First-principles data

1. RuIr in Pmma: LDA theoretical bandgap 0.00 eV
2. Na₂SrCoO₄ in I4̄, No. 82: HISS theoretical bandgap 2.95 eV
3. Y₂Hf₂Ir₃ in R3̄m, No. 166: HISS theoretical bandgap 0.00 eV
4. Mg₄La₂PtAg in Amm2, No. 38, (110) face, 9.7 Å film: r2SCAN theoretical bandgap 0.00 eV
5. BaScCuTe₃ in P2₁/m, No. 11, (010) face, 8.5 Å film: HISS+SOC theoretical bandgap 2.20 eV
6. Pt₂Pd₄In in C2/m, No. 12: HSE06 theoretical bandgap 0.00 eV
7. MgS (magnesium sulphide) in P6₃mc, No. 186, (101̄0) face, 3.5 Å film: PBEsol theoretical bandgap 1.11 eV
8. Ti₂V₃Ir in R3̄m, No. 166: r2SCAN+SOC theoretical bandgap 0.00 eV
9. LaSc₅Zn₄, (101)-oriented film, about 10 Å thick (on the ordered crystal's own axes), with Hf for the outermost Sc: HISS theoretical bandgap 0.00 eV
10. ordered GaSe₀.₅S₀.₅ in Cm, No. 8: HSE06+D3 theoretical bandgap 2.45 eV
11. 9R-barium germanate: DD-PBE0 theoretical bandgap 4.21 eV
12. ordered CdS₀.₈Se₀.₂ in R3̄m, No. 166: vdW-DF theoretical bandgap 0.00 eV
13. YGaI₂Cl₂ in P1̄, No. 2: HSE06 theoretical bandgap 2.56 eV
14. Mg₃Pd₃Ga₂ in Cmcm, No. 63, (010) face, 9.9 Å film: HSE12s theoretical bandgap 0.00 eV
15. MgZrN2 in I41/amd, (101) surface, 16.0 Å film: HISS theoretical bandgap 2.60 eV
16. Ti₃Mo₂C₅ in C2/m, No. 12: HSE06 theoretical bandgap 0.00 eV
17. MnS₂ (manganese disulfide) in R3̄m, No. 166, nanosheet, 4 layers: HSE06 (remark: doubtful) theoretical bandgap 0.42 eV; vs observed: bulk MnS2 (Pa-3): band gap 2.0 eV (approximate value quoted from Zhou et al.)
18. Bi₂O₂Se (bismuth oxyselenide) in C2/c, No. 15, (100) face, 16.5 Å film: r2SCAN+D4 theoretical bandgap 1.68 eV
19. Ta₂WGe₃Si₃ in C2, No. 5: OFR2 theoretical bandgap 0.00 eV
20. ordered W₀.₆₂₅Mo₀.₃₇₅ in P4/mmm, No. 123, (110) face, 8.9 Å film: HSE12s theoretical bandgap 0.00 eV
21. LaYRuCu, (110)-oriented film, about 7 Å thick: WC theoretical bandgap 0.00 eV
22. BaSr₂Au₃O₆ in C2/m, No. 12: TM theoretical bandgap 0.00 eV
23. V₂W in P3̄m1, No. 164, (101̄0) face, 11.0 Å film: LDA theoretical bandgap 0.00 eV
24. bct tin in I4/mmm, No. 139: MGGAC theoretical bandgap 0.00 eV; vs observed: Sn (α, Fd-3m): band gap 0.0 eV (0 K)